Calculated properties

At the GGA-PBEsol level, a neutral Se-on-Zn antisite defect in trigonal ordered Mg0.5Zn0.5Se in P3m1, no. 156 ((0001)-oriented, in-plane biaxial strain of -0.8%, supercell size 36 atoms) shows an average outward relaxation of the first-neighbor shell around the defect of 0.205 angstrom and a largest host-atom relaxation distance of 0.268 angstrom.
According to DFT-LDA, the (010) surface plane of orthorhombic PdNiSi2 in Pmc21, no. 26 (thickness t = 5.8 Å) has an average DOS within approximately ±0.2 eV of the Fermi level of 0.527 states/eV per atom.
According to PET-MAD-S 1.6 (machine-learned potential), tetragonal Cu2ZnZrS4 in I-42m, no. 121 has a volume of 19.8 Å³ per atom.
According to DFT-LDA, a Bi atom occupying a Si lattice site in fluorite-type cobalt disilicide in Fm-3m, no. 225 (1 of 16 replaced) (remark: doubtful: it includes the strain energy of another functional's geometry) has an energy of substitution of 3.40 eV.
According to vdW-DF-cx, the (110) surface plane of cubic trichromium silicide in Fm-3m, no. 225 (thickness t = 8.0 Å) (remark: doubtful) has a work function φ of 4.75 eV. Experiment gives Cr3Si (phase not stated) a work function of 3.23 eV (1400 K, thermionic emission).
At the SevenNet-l3i5 (machine-learned potential) level, monoclinic ordered Ga0.75Al0.25N in C2/m, no. 12 shows a volume of 9.4 Å³ per atom.
At the HSE06@PBE level, 3C-aluminum nitride shows a theoretical smallest direct gap of 5.579 eV. When AlN (F-43m) is measured, the smallest direct gap is 5.93 eV (film, spectroscopic ellipsometry).
At the DFT-LDA level, orthorhombic TiNiSi2 in Pmn21, no. 31 shows a formation energy per atom of -0.59 eV atom⁻¹.
According to r²SCAN+rVV10, rhombohedral Ni4AuCuSn2 in R-3m, no. 166 has an average DOS within approximately ±0.4 eV of the Fermi level of 0.508 states/eV per atom.
According to r2SCAN meta-GGA, the (111) surface of L12 ZrIr3 in Pm-3m (9.2 Å film) (remark: doubtful: it includes the strain energy of another functional's geometry) has a surface formation energy of 2.59 J/m².
According to MACE-MPA-0+D3(BJ) (machine-learned potential), the (001) surface plane of cristobalite-type germanium dioxide in P41212, no. 92 (thickness t = 18.0 Å) has a surface formation energy of 1.50 J/m².
According to GGA-PBE, hexagonal MoHfS4 in P-6m2, no. 187 has an average DOS within approximately ±0.4 eV of the Fermi level of 0.154 states/eV per atom.
At the GGA-PBEsol level, cubic molybdenum monocarbide in F-43m, no. 216 shows a volume of 12.5 Å³ per atom.
At the GGA-PBEsol level, the (100) surface plane of tetragonal NaAlGe in P4/nmm, no. 129 (thickness t = 8.3 Å) shows a work function φ of 3.26 eV.
At the GGA-PBE level, gallium nitride shows a cell parameter a of 3.220 angstrom and a unit-cell parameter c of 5.246 angstrom. Experimentally, GaN (P63mc) has a = 3.189, c = 5.184 Å (α).
According to PBE+U, the (010) surface of Cu2SnS3 in Cc (11.4 Å film) (remark: doubtful: it includes the strain energy of another functional's geometry) has a surface formation energy of 0.48 J/m².